First-principles data

We ran PBE on baddeleyite-type TiO2(001) surface (space group P2_1/c) (7.5 Å slab) and found that its theoretical band gap is 2.81 eV. Measurements on bulk TiO2 (phase not stated) find a band gap of 3.2 eV (pure). When Ga2Al2SbAs3 (space group Pm) is calculated with PBE, the shear modulus (Hill average) is 36.80 GPa, the Young's modulus (Hill average) is 91.46 GPa, the highest zone-centre vibration of the computed cell is 343.4 cm⁻¹, the energy of mixing from GaAlSb2 and GaAlAs2 in the R3m structure is 20.47 meV/atom, the Poisson's ratio (Hill average) is 0.243 and the Vickers hardness (empirical estimate) is 5.556 GPa. When Fe4MnPdPt2Ni8 (space group Fmm2) is calculated with PET-OMat-S (machine-learned potential), the transverse speed of sound in a polycrystal is 2.747 km/s and the elastic Debye temperature is 395.2 K. We ran LDA on a neutral S interstitial in NbS2 (space group P63/mmc) (24-atom cell, S-rich) (remark: doubtful: it includes the strain energy of another functional's geometry) and found that its formation energy is 1.00 eV. When substitutional Na on the Ba site in Ba2MgB6O12 (space group R-3) (site fraction 1/4) is calculated with PBE, the substitution energy is 5.22 eV. When a neutral Ti vacancy in TiZnGa2 (space group P4/mmm) (32-atom cell, from the pure elements) is calculated with PBE, the formation energy is 1.56 eV. We ran PBEsol on the iron platinum silicide FePtSi4 (space group R-3m) (remark: doubtful) and found that its lattice constant c is 20.38 Å. We ran PBEsol0 on neutral P on the Ga site (site 5 of 6) in Ga6P2As3Sb (space group P3m1) (36 atoms per supercell) and found that its theoretical widest gap near the Fermi level is 0.985 eV and its theoretical gap between filled and empty levels is 0.985 eV. When the (001) surface of Mo4GaS8 (space group F-43m) (9.8 Å film) is calculated with CHGNet 0.3.0 (machine-learned potential), the surface energy is 0.25 J/m². We ran MACE-MPA-0 (machine-learned potential) on the (110) surface of Cr (space group Im-3m) (10.0 Å film) and found that its surface energy is 3.07 J/m². As measured, Cr (bcc, Im-3m) has a mean surface energy of 2.2 J/m². When HfSi2GeO8 (space group P-1) is calculated with LDA, the theoretical band gap is 2.56 eV. When L12 Pd3Fe(111) surface (space group Pm-3m) (4.4 Å slab) is calculated with r2SCAN (remark: doubtful: it includes the strain energy of another functional's geometry), the surface energy is 1.58 J/m². We ran PBEsol on the zirconium niobium carbide Zr3NbC4 (space group R-3m) and found that its lattice constant a is 3.260 Å and its lattice constant c is 31.98 Å. When intermetallic W4Mo(100) surface (space group C2/m) (19.3 Å slab) is calculated with PBEsol, the mean distance to the nearest neighbour is 2.654 Å, the distance between the film's outermost nuclei is 17.65 Å and the shortest distance between two atoms is 2.505 Å. When wurtzite AlSb(11-20) surface (space group P6_3mc) (10.9 Å slab) is calculated with RPBE, the theoretical band gap is 1.14 eV. As measured, bulk AlSb (sphalerite, F-43m) has a band gap of 1.6 eV (298 K). When Ga3AlP2As2(010) surface (space group Cm) (8.0 Å slab) is calculated with MS2, the electron affinity is 4.09 eV. We ran PBEsol on Ni2SSe(11-20) surface (space group P-6m2) (5.3 Å slab) and found that its density of states within about 0.2 eV of the Fermi level is 0.753 states/eV per atom. When a neutral Ti-on-Pt antisite in half-Heusler TiPtSn (space group F-43m) (24-atom cell) is calculated with r2SCAN, the net spin moment of the cell is 4.001 μB. We ran PBE+D3(BJ) on substitutional N on the Se site (next to 3 Pt) in tin platinum selenide SnPtSe4 (space group P-3m1) (site fraction 1/16) and found that its lattice constant a is 3.767 Å, its lattice constant c is 10.70 Å, its mean distance from the doped site to its 3 nearest neighbours is 2.166 Å and its change in volume per atom is -2.704 %. We ran PBEsol on rock-salt GaN (space group Fm-3m) and found that its volume is 9.4 Å³ per atom. When GaN (P63mc) is measured, the volume is 11.52 Å³/atom (diffraction). We ran r2SCAN on intermetallic CoPtNi (space group P3m1) and found that its density of states within about 0.4 eV of the Fermi level is 1.017 states/eV per atom, its spin polarisation near the Fermi level is -67.50 % and its largest spin moment on one atom is 2.103 μB. We ran PBE on substitutional Zn on the Al site (site 2 of 3) in intermetallic Mg5Al3 (space group Amm2) (site fraction 1/24) and found that its substitution energy is -0.08 eV. We ran MACE-MPA-0 (machine-learned potential) on substitutional Te on the As site in icosahedral boron arsenide (B6As) (site fraction 1/4) and found that its substitution energy is 1.42 eV. When AuCu3-type LuGa3(111) surface (12.2 Å slab) is calculated with PBE, the surface energy is 0.89 J/m².